Calculated properties

At the PBEsol level, MgZn2O3 (space group C2) shows an average volume per atom of 11.8 Å3/atom. According to PBE+U, tetragonal V₂SrLiF₁₁ (space group I4/m) has an average volume per atom of 11.3 Å3/atom. At the PBE level, orthorhombic PdMgF₄ (space group Cmmm) (+1% (010) biaxial strain) shows an average volume per atom of 13.0 Å3/atom. At the MS2 level, antiperovskite Sc3InB (space group Pm-3m) (at 6 GPa) shows an average volume per atom of 19.3 Å3/atom. Measurements on Sc3InB (Pm-3m) at ambient pressure find a volume of 18.96 Å³/atom (diffraction). According to PBE, MnP-type IrSi (space group Pnma) has an average volume per atom of 14.5 Å3/atom. In experiments on it, the volume is 13.99 Å³/atom (diffraction). According to PET-OMat-S (machine-learned potential), rhombohedral FeMgO₃ (space group R-3) (uniaxially strained by +2% along [0001]) has an average volume per atom of 10.5 Å3/atom. According to r2SCAN, orthorhombic TaTiGeSi₃ (space group C222) (-3% (010) biaxial strain) has an average volume per atom of 14.0 Å3/atom. At the WC level, stannite SnZnCu₂Se₄ (at a pressure of 8 GPa) shows an average volume per atom of 21.2 Å3/atom. Measurements on SnZnCu2Se4 (I-42m) at ambient pressure find a volume of 22.93 Å³/atom (diffraction). According to PBE, Sr2CuO3 (space group Immm) (-2.4% biaxial strain in the (001) plane) has an average volume per atom of 14.5 Å3/atom. As measured, unstrained Sr2CuO3 (Immm) has a volume of 14.54 Å³/atom (diffraction). According to r2SCAN, monoclinic ordered PbGe₀.₅Si₂.₅ (space group Cm) has an average volume per atom of 24.7 Å3/atom. According to PBEsol, rhombohedral InScO₃ (space group R32) (at a pressure of 2 GPa) has an average volume per atom of 12.0 Å3/atom. At the PBE level, tetragonal Cu₃MgS₄ (space group P4mm) (at a pressure of 12 GPa) shows an average volume per atom of 15.3 Å3/atom. According to PBEsol, Mn3NiO (space group P4/mmm) has an average volume per atom of 10.7 Å3/atom. At the vdW-DF-cx level, monoclinic SnHfCd₂O₆ (space group C2/m) shows an average volume per atom of 12.6 Å3/atom. At the MACE-MPA-0 (machine-learned potential) level, monoclinic RuZrGe₂Si₂ (space group C2) shows an average volume per atom of 15.7 Å3/atom. At the MACE-MPA-0 (machine-learned potential) level, trigonal GaCuOTe (space group P3m1) (at a pressure of 4.5 GPa) shows an average volume per atom of 17.8 Å3/atom.